Computed values

Cu2InGaTe4 (I-42m), Cd replacing In, substitution level 1/4 by r2SCAN => calculated widest gap near the Fermi level 0.294 eV, calculated gap between filled and empty levels 0.000 eV; vs measured: Cu2InGaTe4 (alloy, I-42d): band gap = 1.27 eV (film, optical absorption)
In3GaTe10 (Cm) by rev-vdW-DF2 => volume 34.1 Å³ per atom
fergusonite LaNbO4 (C2/c), Gd substituting for La, 1 in 4 by PBEsol => net spin moment of the cell 7 μB, largest spin moment on one atom 6.822 μB
CeBr3(10-10) (P6_3/m), t_film = 13.8 Å by HISS (remark: doubtful: the cells may be in different spin or electronic states, so their differences needn't come from the stated change) => calculated band gap 4.84 eV; vs measured: CeBr3 (P63/m): optical gap = 3.6 eV (film, lowest absorption peak)
Mo2PtAl9 (R3), Ga replacing Al (site 3 of 5), substitution level 1/36 by r2SCAN+SOC => substitution energy 0.35 eV
Ta2WTiC4 (I-4m2) by r2SCAN => volume 10.7 Å³ per atom
scheelite-type YVO4 (I41/a) by r2SCAN => lattice constant a 5.034 Å, lattice constant c 11.20 Å; vs measured: a = 5.04, c = 11.24 Å (powder, X-ray diffraction)
Cd3STe2(010) (Imm2), t_film = 13.3 Å by PBEsol => surface energy 0.26 J/m²
YNi2In(11-20) (R-3m), t_film = 8.8 Å by r2SCAN => density of states within about 0.2 eV of the Fermi level 0.789 states/eV per atom
Mg2TiIr5B2 (P4/mbm), Ta substituting for Ti, 1 in 4 by r2SCAN => lattice constant a 9.488 Å, lattice constant c 2.950 Å, mean distance from the doped site to its 8 nearest neighbours 2.636 Å, change in volume per atom 0.759 %
Hf2ZrNbN4 (Pmm2), neutral Nb vacancy, 32-atom cell, from the pure elements by PET-OMAD-S (machine-learned potential) => formation energy 0.96 eV
SnGeO4 (C2/m), neutral Ge vacancy defect, 36 atoms/cell by DD-r2SCANH => calculated widest gap near the Fermi level 3.769 eV, calculated gap between filled and empty levels 3.769 eV, net spin moment of the cell 4 μB, largest spin moment on one atom 0.905 μB